First-principles data

Calculations on ordered In₀.₇₅Al₀.₂₅Sb₀.₅As₀.₅ in C2 (P = 1 GPa) with HSE06 (remark: without LO-TO splitting) yield a highest Γ-point phonon frequency of 343 cm^-1.
Calculations on ordered Ba₀.₅Sr₀.₂₅Ca₀.₂₅Te in Cmmm with SevenNet-0 (machine-learned potential) yield a compression modulus of 29 GPa.
Measurements on C (R-3m) at ambient pressure find a volume of 8.74 Å³/atom (diffraction). Calculations on rhombohedral graphite (C) in R-3m (at 4 GPa) with optB88-vdW yield a mean atomic volume of 8.2 Å3/atom.
Calculations on K₂CaI₃Br in Cm with r2SCAN yield an E_form of -1.98 eV/atom.
Calculations on Au₂InSn in R3m with LDA yield a density of electronic states g(E) within roughly 0.2 eV on either side of the Fermi level of 0.401 states/eV per atom.
With HSE06, we obtain for Ca₂O₂Cl₃ in C2/m (-1% [100] uniaxial strain) a mean atomic volume of 23.0 Å3/atom.
Calculations on TiRhAu in C2/c with HISS (remark: without LO-TO splitting) yield a highest Γ-point phonon frequency of 253 cm^-1.
With MS-PBEl, we obtain for V₃Te in Pm3̄n a density of electronic states g(E) within roughly 0.2 eV on either side of the Fermi level of 0.635 states/eV per atom.